Within DFT (r2SCAN), monoclinic Ga2S2Te (Cc) (+3% uniaxial strain along [100], other dimensions held) (remark: without LO-TO splitting) is found to have a highest optical phonon frequency at Γ of 384 cm⁻¹.
rhombohedral CsRbS (R-3m) was studied in DFT (PBEsol) (remark: without LO-TO splitting), where its highest optical phonon frequency at Γ equals 171 cm⁻¹.
Within DFT (LDA), tetragonal Rh2IrSb (I4/mmm) (remark: without LO-TO splitting) is found to have a highest optical phonon frequency at Γ of 214 cm⁻¹.
rhombohedral In2O3 (-1.5% biaxial strain in the (11-20) plane) was studied in DFT (PBEsol) (remark: without LO-TO splitting), where its highest optical phonon frequency at Γ equals 603 cm⁻¹. In the lab, In2O3 (R-3c) shows a highest zone-centre phonon of 590 cm⁻¹ (the highest Raman-active mode, of Eg symmetry, at room temperature, by Raman scattering, on a powder).
Within DFT (PBEsol), PdIn2 (I4/mcm) (remark: without LO-TO splitting) is found to have a highest optical phonon frequency at Γ of 207 cm⁻¹.
Within DFT (r2SCAN), Sr4Te2BrCl3 (Cm) (remark: without LO-TO splitting) is found to have a highest optical phonon frequency at Γ of 183 cm⁻¹.
cubic MgScPtAg (F-43m) was studied in PET-OMAD-S (machine-learned potential) (remark: without LO-TO splitting), where its highest optical phonon frequency at Γ equals 271 cm⁻¹.
Within DFT (PBEsol), monoclinic MgP4 (P21/c) (remark: without LO-TO splitting) is found to have a highest optical phonon frequency at Γ of 479 cm⁻¹.
rhombohedral Pb3Bi2Te6 (R-3m) was studied in DFT (LDA) (remark: without LO-TO splitting), where its highest optical phonon frequency at Γ equals 138 cm⁻¹.
Within EAM (force field), orthorhombic NiFe3 (Pmmm) (remark: doubtful: it relaxed to a cell whose proportions differ from the given one's by over 8%; without LO-TO splitting) is found to have a highest optical phonon frequency at Γ of 284 cm⁻¹.
Within DFT (PBEsol), hexagonal MgWN2 (P63mc) (remark: without LO-TO splitting) is found to have a highest optical phonon frequency at Γ of 848 cm⁻¹.
Within DFT (r2SCAN), rhombohedral Mo3Co3Al2 (R32) (at 8 GPa) (remark: without LO-TO splitting) is found to have a highest optical phonon frequency at Γ of 360 cm⁻¹.
HfTi2ZrN4 (P3m1) was studied in DFT (PBEsol) (remark: without LO-TO splitting), where its highest optical phonon frequency at Γ equals 683 cm⁻¹.
Within DFT (PBEsol), orthorhombic Ca2ZnSi (Amm2) (remark: without LO-TO splitting) is found to have a highest optical phonon frequency at Γ of 290 cm⁻¹.
trigonal InAlBSb3 (P3m1) was studied in hybrid DFT (HSE06) (remark: without LO-TO splitting), where its highest optical phonon frequency at Γ equals 551 cm⁻¹.
Within DFT (PBEsol), rhombohedral In3Ga2N4As (R3m) (remark: without LO-TO splitting) is found to have a highest optical phonon frequency at Γ of 639 cm⁻¹.
Within hybrid DFT (HSE06), tetragonal CsKSe (P42/mmc) (on the lattice of CsKS) (remark: without LO-TO splitting) is found to have a highest optical phonon frequency at Γ of 135 cm⁻¹.
cubic CaF2 (-2% uniaxial strain along [110]) was studied in r2SCAN+D4 (remark: without LO-TO splitting), where its highest optical phonon frequency at Γ equals 340 cm⁻¹. Measurements on unstrained CaF2 (fluorite, Fm-3m) find a highest zone-centre phonon of 320 cm⁻¹ (Raman spectroscopy).
fluorite-type PtAl2 (Fm-3m) (-3.6% uniaxial strain along [001]) was studied in hybrid DFT (HSE06) (remark: without LO-TO splitting), where its highest optical phonon frequency at Γ equals 333 cm⁻¹.
Within PET-OMat-S (machine-learned potential), cubic Hf2VW (Fm-3m) (remark: without LO-TO splitting) is found to have a highest optical phonon frequency at Γ of 167 cm⁻¹.
antiperovskite Ca3SnO was studied in vdW-DF2 (remark: without LO-TO splitting), where its highest optical phonon frequency at Γ equals 282 cm⁻¹.
Within DFT (PBEsol), rhombohedral NaLi2BiI6 (R3) (+3% biaxial strain in the (0001) plane, other dimensions held) (remark: without LO-TO splitting) is found to have a highest optical phonon frequency at Γ of 197 cm⁻¹.
Within PET-OMat-S (machine-learned potential), trigonal ordered In0.25Al0.75Sb (P3m1) (+1% biaxial strain in the (11-20) plane) (remark: without LO-TO splitting) is found to have a highest optical phonon frequency at Γ of 302 cm⁻¹.
Within DFT (LDA), rhombohedral HfOHI (R-3m) (remark: without LO-TO splitting) is found to have a highest optical phonon frequency at Γ of 1328 cm⁻¹.